Calculations on beta-lutetium pyrosilicate with RS-DDH yield a calculated band gap of 7.90 eV. Experiment gives it an optical gap of 7.15 eV (10 K, exciton peak in synchrotron VUV luminescence excitation).